crystal & space group & method & result & measured \\
\hline
Mn$_3$K$_2$Cl$_8$ & C2/m & r2SCAN+U+rVV10 & highest spin moment in any atom-centred sphere 4.49 μ_B & - \\
Co(VO)$_2$(PO$_4$)$_2$·4H$_2$O & P$\bar{1}$ & r2SCAN+U & highest spin moment in any atom-centred sphere 2.62 μ_B & - \\
TiZrMgSc & P4mm & r2SCAN meta-GGA & highest spin moment in any atom-centred sphere 0.37 μ_B & - \\
Gd2Au2Sn & P4/mbm & r2SCAN meta-GGA & highest spin moment in any atom-centred sphere 7.09 μ_B; E(best non-AM order) − E(best AM order) -17 meV per magnetic atom & - \\
CrZn3 & Cmcm & r2SCAN meta-GGA & highest spin moment in any atom-centred sphere 3.45 μ_B & - \\
CuNiTi$_2$ & P4/mmm & r2SCAN meta-GGA & highest spin moment in any atom-centred sphere 0.50 μ_B & - \\
AuPd$_4$Mn & C2/m & r2SCAN meta-GGA & highest spin moment in any atom-centred sphere 4.27 μ_B & - \\
NpRb$_2$I$_2$Cl$_4$ & I4/mmm & r2SCAN+U & highest spin moment in any atom-centred sphere 2.90 μ_B & - \\
Ag2PdAlF6 & P-1 & r2SCAN meta-GGA & highest spin moment in any atom-centred sphere 0.81 μ_B & - \\
Li3CrH2O2 & Cmmm & r2SCAN meta-GGA & highest spin moment in any atom-centred sphere 2.15 μ_B & - \\
Ti3Fe4As4 & Pm & r2SCAN meta-GGA & highest spin moment in any atom-centred sphere 2.57 μ_B & - \\
IrLaBa$_2$O$_6$ & P4$_2$/m & r2SCAN meta-GGA & highest spin moment in any atom-centred sphere 0.85 μ_B; E(best non-AM order) − E(best AM order) -45 meV per magnetic atom & - \\
GaFeAg$_2$O$_4$ & P$\bar{3}$m1 & r2SCAN+U & highest spin moment in any atom-centred sphere 3.99 μ_B & - \\
MnCd$_4$Te$_4$Se & I$\bar{4}$ & r2SCAN+rVV10 & highest spin moment in any atom-centred sphere 4.37 μ_B & - \\
FeMn$_3$W$_2$ & R$\bar{3}$m & r2SCAN meta-GGA & highest spin moment in any atom-centred sphere 2.32 μ_B & - \\
NiO$_{12}$S$_2$ & P$\bar{1}$ & r2SCAN+rVV10 & highest spin moment in any atom-centred sphere 0.54 μ_B & - \\
NH4WCl6 & C2/c & r2SCAN+U+rVV10 & highest spin moment in any atom-centred sphere 0.64 μ_B; average spin splitting within 1 eV below the valence band maximum 0.047 eV; average spin splitting within 1 eV above the conduction band minimum 0.035 eV & - \\
RbPuC$_2$O$_6$ & C2/c & r2SCAN+U & highest spin moment in any atom-centred sphere 4.48 μ_B & - \\
Ru$_2$InBa$_3$O$_9$ & P$\bar{3}$m1 & r2SCAN meta-GGA & highest spin moment in any atom-centred sphere 1.31 μ_B & - \\
MnGe2Br6 & C2/m & r2SCAN+U+rVV10 & highest spin moment in any atom-centred sphere 4.56 μ_B & - \\
AlGa$_2$Mn$_5$ & I4/mmm & r2SCAN meta-GGA & highest spin moment in any atom-centred sphere 3.81 μ_B & - \\
Y3NiPt8 & Cm & r2SCAN meta-GGA & highest spin moment in any atom-centred sphere 0.84 μ_B & - \\
VC$_2$O$_6$ & I$\bar{4}$2d & r2SCAN+U & highest spin moment in any atom-centred sphere 0.81 μ_B; average spin splitting within 1 eV below the valence band maximum 0.011 eV; average spin splitting within 1 eV above the conduction band minimum 0.008 eV; E(best non-AM order) − E(best AM order) 0.0 meV per magnetic atom & - \\
Fe$_2$Sr$_3$O$_5$ & Immm & r2SCAN+U & highest spin moment in any atom-centred sphere 3.37 μ_B & ordered moment = 2.76 μB (for Fe, at 1.4 K, by neutron diffraction, on a powder) \\
BiMnIn2S6 & P21/m & r2SCAN+rVV10 & highest spin moment in any atom-centred sphere 3.45 μ_B & - \\
KFeHBP2O9 & P-1 & r2SCAN+U & highest spin moment in any atom-centred sphere 4.06 μ_B & - \\
CuK$_2$F$_4$ & I4/mmm & r2SCAN+U & highest spin moment in any atom-centred sphere 0.80 μ_B & - \\
NpBa$_2$O$_3$N & Immm & r2SCAN meta-GGA & highest spin moment in any atom-centred sphere 1.91 μ_B & - \\
FeMo$_4$Ta$_5$ & P4/mmm & r2SCAN meta-GGA & highest spin moment in any atom-centred sphere 1.82 μ_B & - \\
FeGdSb$_3$ & Pbcm & r2SCAN meta-GGA & highest spin moment in any atom-centred sphere 7.13 μ_B; E(best non-AM order) − E(best AM order) -14 meV per magnetic atom & - \\
Au$_4$Cr & I4/m & r2SCAN meta-GGA & highest spin moment in any atom-centred sphere 3.78 μ_B & ordered moment = 3.2 μB (Au4X structure, for Cr, literature magnetic measurement) \\
VCl3 & P-1 & r2SCAN+U+rVV10 & highest spin moment in any atom-centred sphere 1.75 μ_B & - \\